DFT results

PbSe (P63/mmc); DFT (r2SCAN); volume: 29.6 Å³ per atom [measured: PbSe (Fm-3m): volume = 28.45 Å³/atom (120 K, diffraction)]